Computed values

| Formula | Symmetry | Case | Theory | Remark | Result | experiment |
|---|---|---|---|---|---|---|
| Hf3NbCN2 | Imm2 | -1% uniaxial strain along [001] | SOGGA11 | - | density of electronic states g(E) within roughly 0.2 eV on either side of the Fermi level 0.436 states/eV per atom; strain energy 1.788 meV atom⁻¹; uniaxial stress (+ tensile, − compressive) -3.957 GPa | - |
| orthorhombic Al₃BN₄ | No. 44 | - | HSE06 | - | a-axis lattice constant 2.976 Å; lattice constant b 9.271 Å; c 5.434 Å; crystal density 3.274 g cm⁻³; mean nearest-neighbour distance 1.693 Å | - |
| rhombohedral Al₅AgSeS₇ | No. 160 | - | HSE06 | - | crystal density 3.442 g cm⁻³; mean nearest-neighbour distance 2.349 Å; a-axis lattice constant 7.190 Å; c 17.65 Å; mean first-shell distance ⟨R⟩ for the Al site 2.432 Å | - |
| triclinic Nb₂O₅ | No. 2 | at 16 GPa | GW (G₀W₀@HSE06) | - | calculated min. direct gap 3.831 eV | Nb2O5 (orthorhombic T-phase, Pbam) at ambient pressure: band gap = 3.42 eV (powder, UV-vis spectroscopy) |
| CaMnF6 | R-3 | - | HSE06 | doubtful: it relaxed to a cell whose proportions differ from the given one's by over 8% | V/N 15.4 Å³/atom | - |
| tetragonal Co₄Au₅ | No. 139 | spins alternating (001) planes | PBEsol+SOC | - | density of electronic states g(E) within roughly 0.4 eV on either side of the Fermi level 1.389 states/eV per atom; maximum local spin moment 1.657 μB; magnitude of the largest atomic orbital magnetic moment 0.077 μB; ΔE vs. the FM-initialized calculation 179.2 meV per Co atom | - |
| tetragonal WFe₃Si₂ | No. 123 | at 12 GPa | PBEsol+DMFT | - | max. long-lived d moment (PM state) 0.127 μB; largest equal-time local magnetic moment of any d shell 1.622 μB; quasiparticle mass renormalization 1.234 | - |
| rhombohedral Ti₂V₃Mo | No. 166 | - | HSEsol | - | V/N 14.6 Å³/atom | - |
| triclinic S | No. 2 | at 1 GPa | HSE12 | - | calculated min. direct gap 3.441 eV; median optical transition energy 6.999 eV | - |
| cubic Zr₃As₄ | No. 220 | - | rSCAN | - | calculated bandgap energy 0.00 eV | - |
| Pt5AgSi | P4/mmm | - | PET-OMat-S (machine-learned potential) | - | elastic constant C44 54.64 GPa; Poisson's ratio νH in the Hill approximation 0.379; longitudinal wave speed cL in a polycrystal 4.005 km/s; speed of sound (shear waves, polycrystal) 1.767 km/s; θD^el 235.9 K | - |
| cubic MgCoIrSn | No. 216 | +1.5% biaxial strain in the (110) plane | PBEsol | - | average in-plane stress (tensile positive) 3.981 GPa | - |
| Li2HgSiSTe3 | Cm | - | PBEsol | - | directional harmonic mean hole mass ⟨1/mh*⟩⁻¹ 0.725 m_0; shear modulus (VRH average) 11.99 GPa; E_Hill 31.84 GPa; Poisson's ratio νH in the Hill approximation 0.328; longitudinal wave speed cL in a polycrystal 3.042 km/s | - |
| tetragonal CsNa₂BiSe₄ | No. 121 | - | SCAN+rVV10 | - | CBM effective mass 0.67 m_0 | - |
| orthorhombic SnPbGe₂ | No. 26 | - | MACE-MPA-0 (machine-learned potential) | - | ΔHf 0.13 eV/atom | - |
| orthorhombic K₂TaNbO₆ | No. 44 | - | r²SCAN | - | calculated min. direct gap 2.448 eV | - |